Calculated properties

DFT-LDA predicts that indium β-alumina (Al11InO17) ((10-10) in-plane biaxial strain of -1%) has a computed E_gap of 3.75 eV.
optB86b-vdW gives C6F6 in P21/c a computed E_gap of 3.20 eV. Experiment gives C6F6 (fluorographene) an optical gap of 3.8 eV (298 K, sheets dispersed in acetone, band-to-band emission peak, photoluminescence).
HSE06 hybrid DFT predicts that Ti2MnPt2CoAl2 in C2 (remark: not the ground state) has a computed E_gap of 0.00 eV.
HSE06 hybrid DFT gives Co2Ru3 in I4/mmm (+2.4% axial strain along [001] at fixed cross-section) a computed E_gap of 0.00 eV.
HSE06+D3(BJ) gives OsO2F4 in P61 a computed E_gap of 3.85 eV.
HSE12s predicts that C10O10Mn2 in C2/c (cell parameters taken from C10O10Tc2) has a computed E_gap of 3.76 eV.
DFT (PBEsol) gives AgTi2 in I4/mmm a computed E_gap of 0.00 eV.
r2SCAN meta-GGA gives Ge5C7 in Cm a computed E_gap of 0.00 eV.
MN12-SX gives LaBaO6I in P312 (cell parameters taken from BaLuO6I) a computed E_gap of 4.05 eV.
r²SCAN+rVV10 predicts that Al3CuNiPdZr3 in P-6 has a computed E_gap of 0.00 eV.
DFT (PBEsol) predicts that CdAuF5 in P-1 (-2.25% biaxial strain in the (001) plane) has a computed E_gap of 2.11 eV.
rVV10 predicts that InLaCa2Si in I4mm ((001) in-plane biaxial strain of -1.5%) has a computed E_gap of 0.00 eV.
HSE06 hybrid DFT predicts that Lu2YLa3O9 in P3m1 has a computed E_gap of 5.33 eV.
PBEsol+DMFT predicts that Ni2CuSe4 in C2/m has a computed E_gap of 0.00 eV.
HISS+SOC predicts that Pb2SSe in R3m has a computed E_gap of 0.89 eV. As measured, PbS0.5Se0.5 (alloy, Fm-3m) has a band gap of 0.33 eV (300 K).
r2SCAN meta-GGA gives AgPdPt2Mg4 in R-3m a computed E_gap of 0.00 eV.